We ran PBE on a neutral Hf vacancy defect (Vac_Hf) in AlB2-type HfB₂ (P6/mmm) (24-atom supercell at +1.6% (0001) epitaxial strain) and found that its density of states within about 0.4 eV of the Fermi level is 0.156 states/eV per atom. When the (010) surface of CdHg2Te3 (Imm2) (6.9 Å film) is calculated with revPBE+D3(BJ), the calculated smallest direct gap is 1.352 eV. When Cl substituting for O (site 3 of 6) in La3YO6 (P3m1) (1 in 18) is calculated with LDA, the lattice constant a is 3.857 Å, the lattice constant c is 11.94 Å, the mean distance from the doped site to its 6 nearest neighbours is 2.887 Å and the change in volume per atom is 3.182 %. When the (112̄0) surface plane of ZnCdNBr (R3m) (film thickness 6.9 Å) is calculated with PBE, the mean distance to the nearest neighbour is 2.139 Å, the distance between the film's outermost nuclei is 10.17 Å and the shortest distance between two atoms is 1.950 Å. We ran PET-OMat-S (machine-learned potential) on the (010) surface plane of Ta₂O₅ (Cmmm) (film thickness 13.0 Å) and found that its surface energy is 0.6 J/m². When a 2D form of AlN is calculated with LDA, the mean in-plane Young's modulus of the sheet is 115.4 N/m. We ran PBE+D3(BJ) on As-site Sn (Sn_As) (site 3 of 5) in Al₆PAs₅ (Cm) (site fraction 1/10) (remark: doubtful: the moment doesn't fit the electron count, so bands are partly filled on this k-mesh) and found that its net spin moment of the cell is 0.544 μB and its largest spin moment on one atom is 0.235 μB. We ran rVV10 on a sheet of InGaS2 (P63mc) (1 layer) (remark: doubtful) and found that its ionization potential is 6.6 eV. We ran r²SCAN+SOC on a neutral Al vacancy defect (Vac_Al) (10-fold site) in Al₄CuPt (R3̄m) (24-atom host supercell, chemical potentials taken from the elemental phases) (remark: doubtful: it includes the strain energy of another functional's geometry) and found that its formation energy is 2.3 eV. We ran RPBE on face-centered tetragonal In and found that its density of states within about 0.4 eV of the Fermi level is 0.479 states/eV per atom. When Al₂NiCo (P4/mmm) is calculated with PBEsol, the density of states within about 0.2 eV of the Fermi level is 0.575 states/eV per atom and the mean Fermi velocity is 3.845 10⁵ m/s. We ran PBE on rock-salt ScN (Fm3̄m) and found that its volume is 11 Å³ per atom. Measurements on it find a volume of 11.46 Å³/atom (diffraction). We ran HSE06 on the (112̄0) surface plane of LiAg₂Cl₂Br (P3m1) (film thickness 7.7 Å) and found that its calculated smallest direct gap is 3.471 eV. We ran PBEsol on the (11-20) surface of Si3C (P3m1) (3.4 Å film) and found that its electron affinity is 4.5 eV. When Ti₂N₂O (Cmc2₁) is calculated with SevenNet-0 (machine-learned potential), the volume is 16 Å³ per atom. When the (0001) surface plane of D019 SnNi₃ (film thickness 6.3 Å) is calculated with PBE (remark: doubtful: it includes the strain energy of another functional's geometry), the surface energy is 1.5 J/m².